Lattice constant a: theory against experiment

### CaAs (P-62m)
| source | value | notes |
|---|---|---|
| expt. | 7.858 Å | diffraction |
| r2SCAN meta-GGA | 7.871 Å | calculated |

### La3CuGeSe7 (P63)
| source | value | notes |
|---|---|---|
| expt. | 10.62 Å | hexagonal |
| expt. | 10.725 Å | hexagonal |
| r2SCAN0 | 10.77 Å | calculated |
| r2SCANh | 10.77 Å | calculated |
| PBE0 | 10.77 Å | calculated |
| HSEsol | 10.66 Å | calculated |
| revPBE+D3 | 10.58 Å | calculated |
| DFT (PBE) | 10.8 Å | calculated |
| DFT-LDA | 10.54 Å | calculated |
| r2SCAN meta-GGA | 10.78 Å | calculated |

### Li8GeO6 (P63cm)
| source | value | notes |
|---|---|---|
| expt. | 5.501 Å | diffraction |
| DFT (PBEsol) | 5.483 Å | calculated |
| DFT-LDA | 5.386 Å | calculated |

### fluorite-type PtGa2 (Fm-3m)
| source | value | notes |
|---|---|---|
| expt. | 5.911 Å | fluorite |
| expt. | 5.92 Å | fluorite, 298 K |
| expt. | 5.923 Å | cubic |
| DFT (PBEsol) | 5.922 Å | calculated |
| DFT (PBE) | 6.01 Å | calculated |
| r2SCAN meta-GGA | 5.934 Å | calculated |

### Bi12GeO20 (I23)
| source | value | notes |
|---|---|---|
| expt. | 10.146 Å | body-centred cubic |
| expt. | 10.143 Å | cubic, single crystal |
| DFT-LDA | 9.991 Å | calculated |
| vdW-DF2 | 10.55 Å | calculated |
| DFT (PBEsol) | 10.12 Å | calculated |
| r2SCAN meta-GGA | 10.2 Å | calculated |
| PBE0 | 10.21 Å | calculated |
| revPBE+D3 | 10.15 Å | calculated |
| DFT (PBE) | 10.33 Å | calculated |
| HSE06 hybrid DFT | 10.21 Å | calculated |

### Tl2NaRhF6 (Fm-3m)
| source | value | notes |
|---|---|---|
| expt. | 8.526 Å | elpasolite, powder |
| DFT (PBEsol) | 8.461 Å | calculated |
| r2SCAN meta-GGA | 8.47 Å | calculated |

### filled skutterudite DyFe4P12
| source | value | notes |
|---|---|---|
| expt. | 7.789 Å | powder XRD |
| expt. | 7.789 Å | filled skutterudite |
| DFT (PBE) | 7.777 Å | calculated |

### EuAgAs (P63/mmc)
| source | value | notes |
|---|---|---|
| expt. | 4.516 Å | Ni2In type, single crystal, X-ray diffraction |
| DFT (PBE) | 4.545 Å | calculated |
| DFT (PBEsol) | 4.466 Å | calculated |